At the DFT-LDA level, Alᵢ× in ordered In₀.₅Al₀.₅Sb (P4̄m2) (32-atom cell, from the pure elements) (remark: doubtful: it includes the strain energy of another functional's geometry) shows a formation energy of 1.70 eV.
According to GGA-PBE, Si₂CGe (P4̄m2) has a lattice constant a of 3.464 Å and a lattice constant c of 5.142 Å.
At the GGA-PBEsol level, Ge substituting for As (next to 2 Al and 2 Ga) in AlGaAs2 (I-4m2) (1 in 16) shows a computed widest gap near the Fermi level of 0.549 eV and a computed gap between filled and empty levels of 0.000 eV.
According to SevenNet-0 (machine-learned potential), a (010)-oriented Pb₃Se₂Te surface (P2₁/m) (8.8 Å film) has a surface energy of 0.21 J/m2.
According to DFT-LDA, the (112̄0) face of Ca-In compound CaIn₂ (P6₃/mmc) (7.3 Å film) (remark: doubtful: it includes the strain energy of another functional's geometry) has a surface energy of 0.99 J/m2.
According to GGA-PBEsol, the cadmium indium gallium sulfide Cd₂InGa₃S₈ (C2) has a hole mass (harmonic mean over directions) of 0.480 m_e and an energy of mixing from CdIn2S4 and CdGa2S4 in the Ama2 structure of -9.782 meV/atom.
According to DFT-LDA, a (010)-oriented ordered PdGe₀.₅Si₀.₅ surface (Pmc2₁) (6.3 Å film) (remark: doubtful) has a density of states within about 0.2 eV of the Fermi level of 0.325 states/eV per atom.
At the rev-vdW-DF2 level, a sheet of BN (P-6m2) (3 layers) shows a cleavage energy of 0.38 J/m2.
According to GGA-PBEsol, Ge₅Si₇ (Cm) has a computed widest gap near the Fermi level of 0.478 eV and a computed gap between filled and empty levels of 0.478 eV.
At the PET-OMat-S (machine-learned potential) level, TaTi₄SiGe₆ (P2) shows a formation energy of -0.36 eV/atom.
According to rSCAN, tantalum ditelluride (P6₃/mmc) (remark: doubtful: it includes the strain energy of another functional's geometry) has a formation energy of -0.38 eV/atom.
According to GGA-PBEsol, v_{Ti}× in Ti-Ta-W compound TiTaW (Imma) (36-atom cell) has a mean outward shift of the defect site's first shell of neighbours of -0.203 Å and a largest shift of a host atom of 0.283 Å.
At the DFT-LDA level, v_{P}× (site 2 of 2) in ordered GaP₀.₅As₀.₅ (R3m) (32-atom cell, from the pure elements) (remark: doubtful: it includes the strain energy of another functional's geometry) shows a formation energy of 3.27 eV.
According to DFT-LDA, the (010) surface of α-V2O5 (Pmmn) (17.5 Å film) has a computed band gap of 0.53 eV. Measurements on bulk V2O5 (orthorhombic Pmmn) find an optical gap of 2.08 eV (powder, 300 K, UV-vis diffuse reflectance).
According to HSE06+D4, a (010)-oriented ordered AlP₀.₅As₀.₅ surface (Cm) (7.9 Å film) has a computed band gap of 1.97 eV.
At the GGA-PBE level, the Zr-Pt-Ni-Sn compound Zr₂PtNiSn₂ (R3m) shows an elastic constant C13 of 82.37 GPa, an elastic constant C33 of 219.5 GPa and an elastic constant C44 of 67.89 GPa.
According to revPBE, a (101̄0)-oriented hexagonal close-packed elemental silver surface (14.9 Å film) has a work function of 4.02 eV. Experiment gives Ag (phase not stated) a work function of 4.3 eV (in vacuum).
According to B3LYP, a neutral Se-on-Sb antisite in SbInSe2Te (R3m) (35-atom cell) has a net spin moment of the cell of 1 μB and a largest spin moment on one atom of 0.191 μB.
At the MACE-MPA-0+D3(BJ) (machine-learned potential) level, a (101̄0)-oriented delafossite copper indium oxide surface (5.7 Å film) shows a surface energy of 1.40 J/m2.
At the GGA-PBE level, NiAs-type PtSb (P6₃/mmc) shows a volume of 21.4 Å³/atom. Experimentally, PtSb (P63/mmc) has a volume of 20.20 Å³/atom (diffraction).
According to MACE-MPA-0 (machine-learned potential), the potassium platinum carbide K₂PtC₂ (P3̄m1) has a volume of 24.4 Å³/atom.
At the DFT-LDA level, a sheet of PbO (Pmn21) (2 layers) (remark: doubtful) shows an electron effective mass of 0.29 m_e.
According to GGA-PBEsol, EuGe2-type calcium disilicide (P3̄m1) (remark: doubtful: it includes the strain energy of another functional's geometry) has a formation energy of -0.41 eV/atom. Experiment gives CaSi2 (R-3m) a formation enthalpy of -151 kJ/mol.
According to HSE06@PBE, a (100) film of hafnium dioxide (about 9 Å thick, with Sn for the outermost Hf) has an electron affinity of 4.81 eV.
According to DFT-LDA, a (111) film of magnesium silicide (about 15 Å thick, with Pb for the outermost Mg) has a work function of 3.44 eV.
According to GGA-PBEsol, Fe_{Mn}× in Mn-Fe-Co-Ni compound MnFeCo₃Ni₃ (R3̄m) (32-atom cell) has a density of states within about 0.4 eV of the Fermi level of 1.054 states/eV per atom, a spin polarisation near the Fermi level of -31.02 % and a largest spin moment on one atom of 2.780 μB.
At the GGA-PBE level, Mo substituting for Ti in TiAl2 (Cmmm) (1 in 12) shows a lattice constant a of 3.930 Å, a lattice constant b of 12.17 Å, a lattice constant c of 3.985 Å, a mean distance from the doped site to its 12 nearest neighbours of 2.829 Å and a change in volume per atom of -0.500 %.
At the DFT-LDA level, the ruthenium cobalt silicide RuCoSi₂ (P2₁) (remark: doubtful: it includes the strain energy of another functional's geometry) shows a formation energy of -0.65 eV/atom.
At the r²SCAN level, a sheet of yttrium niobium selenide YNbSe₄ (P2/m) (1 layer) shows a work function of 5.91 eV.
At the HSEsol level, a sheet of WMoS3Se (Pm) (3 layers) shows a computed band gap of 1.11 eV.
According to r²SCAN, CSi₃ (P3m1) has a lattice constant a of 3.415 Å, a lattice constant c of 11.69 Å, a density of 2.709 g/cm³, a mean distance to the nearest neighbour of 2.024 Å and a shortest distance between two atoms of 1.905 Å.
According to HSE06@PBE, the (100) surface of Mg3ZnO4 (I4/mmm) (10.7 Å film) has a computed smallest direct gap of 4.517 eV.